DFT results

MgI2 (magnesium iodide) in P4_2/nmc, No. 137 | r²SCAN+D3(BJ) | K_0 12 GPa
C2 Hf1 Si1 in R3m, No. 160 | PET-OMAD-S (machine-learned potential) | K_0 166 GPa
Ba1 Hf2 O6 Sr1 in P4/mmm, No. 123 | PBE | K_0 161 GPa
Pb1 S6 Sr1 Zr2 in Pmm2, No. 25 | PET-MAD-S 1.6 (machine-learned potential) | K_0 50 GPa
CdI2-type hafnium disulfide | PBE+D3(BJ) | K_0 40 GPa [measured: bulk modulus = 31.9 GPa]
ordered AlTe0.5Se0.5 in R3m, No. 160 | PBE+D3(BJ) | K_0 28 GPa
Ag2 Cu2 Se1 Te1 in P4mm, No. 99 | PBEsol | K_0 85 GPa
C1 Hf2 N2 Ti1 in Imm2, No. 44 | PET-OMat-S (machine-learned potential) | K_0 245 GPa
Mg1 Pb1 Se1 Te1 in R3m, No. 160 | LDA | K_0 39 GPa
C1 N1 Ta1 V1 in Cm, No. 8 | PET-MAD-S 1.6 (machine-learned potential) | K_0 271 GPa
Bi1 Sb3 Se3 Te3 in R3m, No. 160 | PET-OMat-S+D3(BJ) (machine-learned potential) | K_0 38 GPa
K (potassium) in Im-3m, No. 229 | PET-MAD-S 1.6 (machine-learned potential) | K_0 3 GPa [measured: bulk modulus = 3.2 GPa (300 K)]
Ge1 Hf5 N8 in Pm, No. 6 | PET-MAD-S 1.6 (machine-learned potential) | K_0 118 GPa
Lu2 Pd2 Si1 in P4/mbm, No. 127 | PET-OMat-S (machine-learned potential) | K_0 97 GPa
Ag2Te (silver telluride) in Cmce, No. 64 | PET-OMAD-S (machine-learned potential) | K_0 63 GPa [measured: Ag2Te (monoclinic beta-Ag2Te, P21/c): bulk modulus = 66.48 GPa (powder, 300 K, high-pressure XRD)]
Al2 N1 P1 in P3m1, No. 156 | PET-MAD-S 1.6 (machine-learned potential) | K_0 122 GPa
Ag2 K3 O2 Rb3 in P-4m2, No. 115 | AM05 | K_0 18 GPa
Al4 Ca1 Si4 Sr1 in P2/m, No. 10 | MACE-MPA-0 (machine-learned potential) | K_0 61 GPa
HfTiSn2S8 in C2/m | MACE-MPA-0+D3(BJ) (machine-learned potential) | K_0 59 GPa
GaP (gallium phosphide) in P-6m2, No. 187 | GFN1-xTB (tight binding) | K_0 74 GPa [measured: GaP (cubic, F-43m): bulk modulus = 89 GPa]
Ge1 N8 Si2 Sn3 in Pm, No. 6 | MACE-MPA-0 (machine-learned potential) | K_0 130 GPa
antiperovskite tetracobalt nitride | PBEsol | K_0 253 GPa
C2 Hf1 Nb1 in P4/mmm, No. 123 | MACE-MPA-0 (machine-learned potential) | K_0 301 GPa
Bi1 Mn1 Sn1 in Fmmm, No. 69 | LDA | K_0 62 GPa
N3 Sc2 Y1 in P-3m1, No. 164 | PET-MAD-S 1.6 (machine-learned potential) | K_0 171 GPa
Al2 Bi1 O6 Sc1 in R3, No. 146 | MACE-MPA-0 (machine-learned potential) | K_0 148 GPa
ordered Hf0.5Ti0.5F4 in P2, No. 3 | PET-MAD-S 1.6+D3(BJ) (machine-learned potential) | K_0 15 GPa
Ge1 Pt6 Si2 in P-6, No. 174 | PET-OMat-S (machine-learned potential) | K_0 193 GPa
Mo1 N2 Ti1 in P4/mmm, No. 123 | MACE-MPA-0 (machine-learned potential) | K_0 280 GPa
Bi2 O1 S2 in P4/nmm, No. 129 | PBE+D3(BJ) | K_0 70 GPa
Mg1 O3 Ru1 in Pnma, No. 62 | MACE-MPA-0 (machine-learned potential) | K_0 180 GPa
Cu (copper) | r2SCAN | K_0 163 GPa [measured: bulk modulus = 137.8 GPa]